Calculated properties

compound	space group	case	method	remark	calculated smallest direct gap [eV]	measured
ordered Ga0.5Al0.5As0.5Sb0.5	R3m	-	HSE06+D3(BJ)	-	1.140	-
WTe2	R3m	-	HSE06@PBE	-	1.536	-
SiSe2	P3_121	+1% biaxial strain in the (0001) plane, other dimensions held	RPBE	-	1.779	-
WO3	Pm-3m	-3% uniaxial strain along [111]	GW (G0W0 from PBE)	-	1.926	unstrained WO3 (P21/c): smallest direct gap = 3.5 eV (direct optical gap, photoelectrochemical)
ordered In0.25Al0.75Sb0.5As0.5	Amm2	on the lattice of GaAl3Sb2As2	PBE0	-	1.759	-
ScAlBN3	P3m1	-	GGA-PBEsol	-	2.239	-
fluorite-type BaBr2	-	-	GGA-PBE	-	4.753	-
MgZn2O3	P3m1	-	GW (G0W0 from PBE)	-	2.603	MgZn2O3 (alloy, P63mc): band gap = 3.99 eV (film, optical transmission)
WMo3SSe7	-	sheet, +2% biaxial strain in its plane	HSE06@PBE	-	1.797	-
Ta2O5	Pmm2	+3% biaxial strain in the (001) plane	HSE06@PBE	-	4.168	unstrained Ta2O5 (Amm2): band gap = 4.0 eV (powder, diffuse reflectance)
GeSc2SeTe3	-	sheet	GGA-PBEsol	doubtful: the gap is so narrow that the bands may be crossed or inverted	0.548	-
Sn2GaTaO6	P4/mmm	-	GGA-PBEsol	-	1.477	-
PbZrO3	Amm2	-1.6% biaxial strain in the (010) plane	GLLB-SC	-	5.000	-
KSnI2Br	Amm2	at 1.5 GPa	HSEsol	-	0.421	-
AlSb	F-43m	-	r²SCAN	-	2.073	smallest direct gap = 2.3 eV (300 K)
ordered BaHf0.5Zr0.5O3	P4/mmm	-	GGA-PBEsol	-	3.454	-
Al3P2As	Imm2	-	DFT-LDA	-	1.437	-
zinc-blende SiGe	F-43m	+3.38% shear strain between [110] and [001]	GGA-PBEsol	-	1.371	-
ordered Sn0.5Si0.5O2	C2	+3% biaxial strain in the (100) plane, other dimensions held	HSE06@PBE	-	3.972	-
ScPb2BiO6	Imm2	-	optB86b-vdW	-	1.508	-
Hf2ZrS5Se	P3m1	-0.75% biaxial strain in the (0001) plane	GLLB-SC	-	1.894	-
wurtzite GaN	-	-	r2SCAN0	-	4.230	band gap = 3.39 eV (bulk)
ordered WS0.5Se1.5	P-3m1	-	r²SCAN	-	1.658	-
ordered Sc0.6Ga0.4N	R-3m	-	DFT-LDA	-	0.972	-
LiSbS2	R-3m	+2% uniaxial strain along [11-20]	PBE+D2	-	0.942	-
ZnSc2SiO6	I4/m	at 4 GPa	HSE06+D3(BJ)	-	4.098	-
SnO2	P6_3mc	-	LDA (VWN)	-	1.507	SnO2 (P42/mnm): band gap = 3.5 eV (approximate)
zinc blende ZnSe	-	+3.6% biaxial strain in the (001) plane, other dimensions held	PBEsol0	-	2.305	unstrained ZnSe (zincblende, F-43m): band gap = 2.67 eV
In2AlN3	I-4m2	-	PBEsol0	-	2.050	-
Ba3HfTi2O9	P4/mmm	-	LAK	-	2.471	-
ordered Ge0.3Si0.7	R3m	+1.6% biaxial strain in the (010) plane, other dimensions held	GGA-PBEsol	-	0.762	-
In2GaAlO6	P-6m2	-1.5% biaxial strain in the (0001) plane	PBE0@PBE	-	4.311	-